Computed values

compound; space group; system; functional; remark; result; expt.
rhombohedral In3Ga4Sb7; R3m, rhombohedral; -; HISS; -; calculated smallest valence-to-conduction band gap at the same k-point 0.417 eV; -
post-perovskite MgGeO3; Cmcm; +1% biaxial strain in the (100) plane; MVS; -; calculated smallest valence-to-conduction band gap at the same k-point 4.027 eV; unstrained MgGeO3 (Pbca): optical gap 5.68 eV (polycrystal, 295 K, diffuse reflectance)
cubic Pb2AlTaO6; Fm-3m, cubic; -; AM05; -; calculated smallest valence-to-conduction band gap at the same k-point 2.666 eV; -
orthorhombic BaPtO3 (barium platinate); Cmcm, orthorhombic; -; DFT (LDA); -; calculated smallest valence-to-conduction band gap at the same k-point 0.646 eV; -
Ba4SiGeO8; Pmn21; at 8 GPa; r2SCAN+D3(BJ); -; calculated smallest valence-to-conduction band gap at the same k-point 5.684 eV; -
monoclinic TeSe3O12; P2, monoclinic; sheared by +4.5% between the [001] and [010] axes; RS-DDH+SOC; -; calculated smallest valence-to-conduction band gap at the same k-point 3.353 eV; -
hexagonal BCl3 (boron trichloride); P63/m, hexagonal; at 3 gigapascals; PBEsol+D3; -; calculated smallest valence-to-conduction band gap at the same k-point 4.065 eV; -
trigonal Mg2PbS3; P-3m1, trigonal; -; DFT (LDA); -; calculated smallest valence-to-conduction band gap at the same k-point 1.902 eV; -
GaAl2As2Sb; I-4m2; -; DFT-r2SCAN; -; calculated smallest valence-to-conduction band gap at the same k-point 1.384 eV; -
tetragonal ZnSnP2 (zinc tin phosphide); P-4m2, tetragonal; -; GW (G0W0 from HSE06); -; calculated smallest valence-to-conduction band gap at the same k-point 1.534 eV; ZnSnP2 (chalcopyrite, I-42d): band gap 1.45 eV
tetragonal K2TeBr4I2; I4/m, tetragonal; in the Rb2TeBr4I2 lattice; DFT-r2SCAN; -; calculated smallest valence-to-conduction band gap at the same k-point 2.390 eV; -
orthorhombic K4Be4AsP3; Imm2, orthorhombic; -; DFT-r2SCAN; -; calculated smallest valence-to-conduction band gap at the same k-point 1.245 eV; -
orthorhombic Sr2TiO4 (strontium orthotitanate); Pbam, orthorhombic; -; DFT-HSE06; -; calculated smallest valence-to-conduction band gap at the same k-point 4.269 eV; -
hexagonal AgAlO2 (silver aluminate); P63/mmc, hexagonal; +1% biaxial strain parallel to (0001); DFT-HSE06; -; calculated smallest valence-to-conduction band gap at the same k-point 4.179 eV; -
4H-silicon carbide; -; +1.5% biaxial strain parallel to (10-10); DFT-HSE06; -; calculated smallest valence-to-conduction band gap at the same k-point 4.309 eV; unstrained SiC (cubic, F-43m): smallest direct gap 6.0 eV (300 K)
rhombohedral InAl3Sb4; R3m, rhombohedral; -; GW (G0W0 from PBEsol); -; calculated smallest valence-to-conduction band gap at the same k-point 1.374 eV; -
tetragonal Ba2In2O5 (barium indate); P4/mmm, tetragonal; -; LC-ωPBE+SOC; -; calculated smallest valence-to-conduction band gap at the same k-point 7.519 eV; Ba2In2O5 (Ima2): optical gap 2.94 eV (at an unstated temperature, by diffuse reflectance spectroscopy, on a polycrystal)
Hf2PtS5Se; P3m1; +2% uniaxial strain along [1-100]; r2SCAN+D3(BJ); -; calculated smallest valence-to-conduction band gap at the same k-point 1.547 eV; -
rhombohedral Al5P3Sb2; R3m, rhombohedral; -4.5% biaxial strain parallel to (10-10); HISS+SOC; -; "calculated smallest valence-to-conduction band gap at the same k-point 0.959 eV; strain-induced change in total energy 51.10 meV atom⁻¹; avg. in-plane stress (+ = tension) -8.156 GPa"; -
monoclinic HfSnO4; C2/c, monoclinic; -0.75% biaxial strain parallel to (100); DFT-HSE06; -; calculated smallest valence-to-conduction band gap at the same k-point 5.158 eV; -
trigonal HfTi2S6; P-31m, trigonal; -1% biaxial strain parallel to (0001); r2SCAN+D3(BJ); -; calculated smallest valence-to-conduction band gap at the same k-point 0.952 eV; -
Sn4SSe2Te; R3m; -; DFT-HSE06; doubtful: the cells may differ in a second way, such as a distortion that only some of them made, so their differences needn't come from the stated change; "calculated smallest valence-to-conduction band gap at the same k-point 0.355 eV; hole effective mass (harmonic mean over directions) 0.175 m_0"; -
wurtzite-derived Mg2SbN3; -; -; DFT-PBEsol; -; calculated smallest valence-to-conduction band gap at the same k-point 1.443 eV; -
MoSiGe; P3212; -; HISS; -; calculated smallest valence-to-conduction band gap at the same k-point 1.177 eV; -